| Formula | Method | Average volume per atom [Å3/atom] | observed |
|---|---|---|---|
| gamma-copper(I) iodide | vdW-DF2 | 31.4 | volume 27.74 Å³/atom (diffraction) |